Calculated properties

At the DFT (r2SCAN) level, a neutral Cu vacancy in SrCu4Au8 (space group I4/mmm) (Cu-rich) shows a defect formation enthalpy ΔH_f of 0.77 eV. According to DFT (r2SCAN), the neutral V_Sm defect in Na3SmCl6 (space group R3) (remark: 4f moments left out) has a total magnetic moment difference (cell with one vacancy minus perfect cell) of 1 Bohr magnetons. According to r2SCAN+rVV10, BaLaCuTe3 (space group Pnma) has a bulk modulus B of 37 GPa. According to HSE06 with spin-orbit coupling where it matters, over all directions, LuScN2 (space group R-3m) has an effective mass of electrons of 0.23 m0. Measurements on Fe3Se4 (C2/m) find a formation enthalpy of -235 kJ/mol (give or take 0.044, at 298 K). At the DFT (r2SCAN) level, triiron tetraselenide (space group C2/m) shows a formation enthalpy of -0.33 eV per atom. At the DFT (PBEsol) level, SrNi4Sn2 (space group I4/mcm) shows a G of 38 GPa and a tensile modulus of 104 GPa. At the DFT (PBEsol) level, the (10-11) Co4AlGe3 surface (space group R3) shows a γ_surf of 1.79 J/m2. According to r2SCAN+rVV10, the (210) surface of BaSrSb3 (space group Pnna) has a γ_surf of 0.52 J/m2.